Calculated properties

We ran r²SCAN on CoCuIn3 in P3m1 (+3% biaxial strain in the (11-20) plane) and found that its volume is 18.7 Å³/atom.

When CGe₅ in P2₁, #4 is calculated with WC, the density of states within about 0.4 eV of the Fermi level is 0.298 states/eV per atom.

We ran MS2 on B₂Nb₄SSn in P-6m2, #187 and found that its density of states within about 0.2 eV of the Fermi level is 0.392 states/eV per atom.

When LaLiSe₄Sr₂ in P2/m, #10 is calculated with PBEsol, the volume is 27.7 Å³/atom.

When CdCl₃FKRb in Imm2, #44 is calculated with LDA, the formation energy is -2.00 eV/atom.

We ran HSE06 on CuO in P42/mmc (-1.6% uniaxial strain along [100]) and found that its volume is 10.8 Å³/atom. When unstrained CuO (C2/c) is measured, the volume is 9.85 Å³/atom (diffraction).

We ran SevenNet-0+D3(BJ) (machine-learned potential) on S₃Sn₂Te in P-3m1, #164 (+1% (0001) biaxial strain) (remark: without LO-TO splitting) and found that its highest zone-center phonon frequency is 261 cm-1.

When CsBe4As3 in P4/mmm is calculated with PBE0, the calculated band gap is 1.83 eV.

When N₃Rb in I4/mcm, #140 (keeping the KN₃ lattice) is calculated with r²SCAN, the mean distance to the nearest neighbour is 1.618 Å and the mean distance from the Rb site to its 8 nearest neighbours is 2.948 Å.

When AgBC4N4 in P-43m (-3% uniaxial strain along [001]) is calculated with HSE06, the calculated smallest direct gap is 6.013 eV.

When Al₃Ga₄N₃Sb₄ in R3m, #160 is calculated with PBEsol, the volume is 20.0 Å³/atom.

When Al₃AsGaSb₃ in R3m, #160 is calculated with PBEsol, the formation energy is -0.17 eV/atom.

When Pb₃S₈Sn in P422, #89 is calculated with SOGGA, the density of states within about 0.4 eV of the Fermi level is 0.058 states/eV per atom.

When CaPt₂Zr₂ in I4/mmm, #139 is calculated with r2SCAN+SOC, the density of states within about 0.2 eV of the Fermi level is 0.460 states/eV per atom.

We ran PBEsol+DMFT on RuPt in P-6m2 and found that its largest lasting moment of a d shell in the paramagnet is 0.243 μB, its largest instantaneous moment of a d shell is 1.626 μB and its mass enhancement of the quasiparticles is 1.180.

When LaO₆SbSr₂ in C2/m, #12 is calculated with r²SCAN, the mean electron effective mass is 0.62 m_e.